Computed values

crystal & space group & system & functional & remark & net moment [μB per atom] & measured \\
\hline
InMn$_{3}$Ti$_{3}$Sb & Amm2 & - & WC & doubtful & 0.54 & - \\
Li8VO6 & R-3 & at 9 GPa & WC & - & 0.07 & - \\
SnVS$_{3}$Se & P3m1 & - & PBE+D3(BJ) & - & 0.17 & - \\
IrRuCl6 & - & sheet & GGA-PBE & - & 0.12 & - \\
CuTlF4 & R-3m & - & r²SCAN & - & 0.08 & - \\
Heusler Pd$_{2}$MnSb & - & -0.8% uniaxial strain along [001] & r2SCAN+rVV10 & - & 1.12 & unstrained Pd2MnSb (Fm-3m): saturation moment per atom = 1.1 μB (powder) \\
TiLuSi$_{2}$O$_{7}$ & C2/c & - & r²SCAN & - & 0.09 & - \\
NiPtCoW & Pmmm & on the lattice of FeCoPtNi & GGA-PBEsol & - & 0.00 & - \\